Calculated properties

Crystal	Space group	System	Theory	Remark	Result	experimental value
1T-TiSSe	P3m1	-	rVV10	-	mean atomic volume 21 Å^3/atom	-
SrCa3O4	C2/m	(010) surface, 5.2 Å film	DFT (PBEsol)	-	CBM depth below vacuum 1.8 eV	-
R8 germanium	-	(11-20)-oriented surface, H-terminated 7.5 Å slab	DFT (PBEsol)	-	CBM depth below vacuum 3.6 eV	-
Mg3NiC4	Immm	(010) surface, 10.8 Å film	DFT (PBE)	doubtful: it includes the strain energy of another functional's geometry	surface energy σ 0.9 J/m^2	-
triclinic TiBrCl3	P1, #1	-	r2SCAN+D3(BJ)	-	TiCl4–TiBr4 mixing energy (C2/c endmembers as reference) 3.002 meV per atom	-
L12 PtNi3	Pm-3m, #221	(111)-oriented surface, slab thickness = 6.3 Å	DFT (LDA)	doubtful: it includes the strain energy of another functional's geometry	surface energy σ 2.3 J/m^2	-
tetragonal ordered Sn0.125Si0.875	P-4m2, #115	-	DFT (r2SCAN)	-	calculated widest gap in the density of states around EF 0.450 eV; calculated gap between the highest occupied and lowest unoccupied levels 0.450 eV	-
tetragonal Fe2CoNi	P4/mmm, #123	(110)-oriented surface, slab thickness = 4.0 Å	DFT (LDA)	-	magnetization M 2.0 Bohr magnetons per atom	-
tetragonal RhAuPb4	I422, #97	-	PET-OMat-S (machine-learned potential)	without LO-TO splitting	ω_max(Γ) 131 cm-1	-
trirutile magnesium tantalate	-	-	HSE06@PBE	-	calculated direct band gap 4.800 eV	optical gap = 4.28 eV (at an unstated temperature, from the absorption edge in transmission, on a single crystal)
wurtzite copper iodide	P63mc, #186	Cd-on-Cu substitution, 1 of 18 replaced	DFT (PBEsol)	-	a-axis length 4.222 angstrom; unit cell dimension c 6.995 angstrom; average distance from the dopant site to its 4 nearest neighbors 2.960 angstrom; volume change per atom 2.777 %	-
Al2SbAs	P-4m2	Se substituting for As, 1 in 8	DFT (PBE)	doubtful: it includes the strain energy of another functional's geometry	substitutional energy 0.5 eV	-
monoclinic ordered BaSnHf1.5Zr0.5O6	Cm, #8	-	DFT (PBE)	-	BaSnZr2O6–BaSnHf2O6 mixing energy (Pmm2 endmembers as reference) 0.210 meV per atom	-
rhombohedral ordered Mg0.6Zn0.4O	R-3m, #166	neutral Zn vacancy, supercell of 40 atoms	DFT (PBEsol)	-	mean outward relaxation of the nearest neighbours around the defect 0.084 angstrom; maximum host-atom displacement 0.101 angstrom	-
tetragonal Ti5CoIn2N2	I4/mmm, #139	-	DFT (PBEsol)	not the ground state	mean atomic volume 14 Å^3/atom	-
monoclinic yttrium tantalate (YTaO4)	P21, #4	-	MACE-MPA-0 (machine-learned potential)	without LO-TO splitting	ω_max(Γ) 761 cm-1	YTaO4 (C2/c): highest zone-centre phonon = 825 cm⁻¹ (powder, Raman at room temperature)
rhombohedral C3Si5	R3m, #160	(11-20)-oriented surface, slab thickness = 6.4 Å	DFT (r2SCAN)	doubtful: it includes the strain energy of another functional's geometry	surface energy σ 1.6 J/m^2	-
potassium bismuth sulfide (KBiS2)	-	thin (11-20)-oriented layer, about 10 Å thick, with sodium in place of the outermost potassium	WC	-	ionization potential (IP) 4.7 eV	-
Ca2Br3Cl	Pm	-	DFT (PBEsol)	-	direction-averaged optical dielectric constant 3.214; isotropically averaged refractive index n(λ → ∞) 1.793	-
orthorhombic ordered Hf0.5Ti0.5Si	Pmn21, #31	(100)-oriented surface, slab thickness = 3.7 Å	PET-OMAD-S (machine-learned potential)	-	surface energy σ 2.1 J/m^2	-
beta-MoSi2	P6222	-	HSEsol	-	calculated widest gap in the density of states around EF 0.545 eV; calculated gap between the highest occupied and lowest unoccupied levels 0.545 eV	-
InGaNAs	-	thin (11-20)-oriented layer, around 7 Å in thickness, indices relative to the ordered structure's axes, outermost As exchanged for P	DFT (PBE)	-	ionization potential (IP) 4.7 eV	-
monoclinic AlBAs2	C2/m, #12	-	DFT (PBE)	-	mean atomic volume 19 Å^3/atom	-
orthorhombic ordered PtGe0.5Si0.5	Pmc21, #26	(010)-oriented surface, slab thickness = 12.2 Å	PET-OMat-S (machine-learned potential)	-	surface energy σ 1.5 J/m^2	-
monoclinic Hf4PtCd	C2/m, #12	(100)-oriented surface, slab thickness = 17.3 Å	DFT (PBE)	-	average nearest-neighbor distance 2.875 angstrom; geometric slab thickness excluding atomic radii 15.35 angstrom; closest atom–atom distance 2.681 angstrom	-
Nb2AsP	Imm2	neutral As-on-Nb antisite (next to 2 As and 4 P), 36-atom cell	DFT (r2SCAN)	-	mean outward relaxation of the nearest neighbours around the defect 0.056 angstrom; maximum host-atom displacement 0.110 angstrom	-
monoclinic B3N2P	Cm, #8	neutral P antisite on the N site (site 4 of 4), supercell of 36 atoms	HSE06@PBE	-	calculated widest gap in the density of states around EF 1.633 eV; calculated gap between the highest occupied and lowest unoccupied levels 1.633 eV	-
FeCo2	-	thin (0001)-oriented layer, thickness ≈ 12 Å, indexed as {111} in the underlying cubic cell, Mn substituted for the outermost Co	DFT (PBE)	doubtful	average nearest-neighbor distance 2.430 angstrom; thickness t measured between outermost atomic centres 10.03 angstrom; separation between a replacement atom and the closest atom in the rest of the thin film 2.412 angstrom	-
trigonal lutetium trifluoride (LuF3)	P-3m1, #164	(10-10)-oriented surface, slab thickness = 6.7 Å	HSE06@PBE	-	ionization potential (IP) 11.2 eV	-
rocksalt strontium selenide	Fm-3m, #225	-	DFT (PBEsol)	-	direction-averaged optical dielectric constant 5.413; isotropically averaged refractive index n(λ → ∞) 2.327; ne − no 0.000	electronic permittivity = 4.9 (rock-salt), refractive index = 2.22 (at 589 nm)
trigonal TaMoS2Se2	P3m1, #156	Nb-on-Mo substitution, 1 of 4 replaced	r2SCAN+rVV10	-	electronic DOS in a window of about ±0.4 eV centered on the Fermi energy 0.452 states/eV per atom	-
hexagonal LaPtIn	P-62m, #189	(10-10)-oriented surface, slab thickness = 13.4 Å	r2SCAN+SOC	doubtful: it includes the strain energy of another functional's geometry	surface energy σ 1.2 J/m^2	-